DFT results

Si2ON2 (Cmc21); r²SCAN; calculated band gap 5.64 eV
Cs2Sb (Pnma), on the r2SCAN+rVV10 structure; G₀W₀@r2SCAN; calculated band gap 1.21 eV
bismuth oxyselenide (I4/mmm), geometry optimized with r2SCAN; PBEsol with ACBN0's U's; calculated band gap 0.84 eV
ZrGeTe4 (Cmc21), on the r2SCAN+rVV10 structure; r2SCANh; calculated band gap 0.87 eV; vs experiment: optical gap = 0.5 eV (roughly, an indirect gap, at room temperature, from a Tauc plot, on bulk flakes)
sodium sulphite (P-3); r2SCAN+rVV10; calculated band gap 5.37 eV
monoclinic cadmium metasilicate; revPBE; calculated band gap 2.56 eV; vs experiment: band gap = 5.1 eV (powder, 10 K, synchrotron UV-VUV luminescence excitation edge)
CaZn2P2 (P-3m1); B3LYP; calculated band gap 2.03 eV
spinel silver(I) tungstate; HSEsol; calculated band gap 3.20 eV; vs experiment: band gap = 3.21 eV (powder, diffuse reflectance)